DFT results

InGaPAs in R3m, (11-20) surface plane, t_film = 6.1 Å by PBE → electron affinity 4.71 eV
cooperite (platinum(II) sulfide), (101) surface plane, t_film = 12.2 Å by PBE0@PBE → electron affinity 4.58 eV
fluorite CdF2 in Fm-3m, (111) surface, 9.3 Å film by PBEsol → electron affinity 5.13 eV; vs observed: CdF2 (fluorite, Fm-3m): electron affinity 4 eV (single crystal, photoemission yield)
BN in P-6m2, sheet, 5 layers by LDA → electron affinity 1.87 eV; vs observed: BN (cubic, F-43m): electron affinity -0.3 eV
SnBiInTe4 in R3m, sheet, 1 layer by r2SCAN (remark: doubtful) → electron affinity 4.51 eV
tungsten disulfide in P63/mmc, nanosheet, 2-layer by HSE06 → electron affinity 3.73 eV; vs observed: WS2 (R3m): electron affinity 3.62 eV (film, 1 layer, inverse photoemission with UPS)
CdCl2-type cadmium bromide in R-3m, nanosheet, 2-layer by PBE+D3(BJ) → electron affinity 4.14 eV
Bi2Sb2SeTe5 in Pm, sheet, 3 layers by rVV10 (remark: doubtful) → electron affinity 4.74 eV
indium gallium aluminum arsenide (InGaAlAs3) in Imm2, (100) surface plane, t_film = 10.3 Å by PBEsol → electron affinity 4.35 eV
zinc-blende InP in F-43m, (110) surface, 6.2 Å film by HSE06@PBE → electron affinity 4.41 eV; vs observed: electron affinity 4.4 eV ((110) face, derived from the photoelectric threshold)
AlIn4GaTe3Se3, nanosheet by HSE06@PBE (remark: doubtful) → electron affinity 3.68 eV
zinc hafnium oxide (ZnHfO3) in R3c, (11-20) surface plane, t_film = 10.6 Å by PBEsol → electron affinity 3.88 eV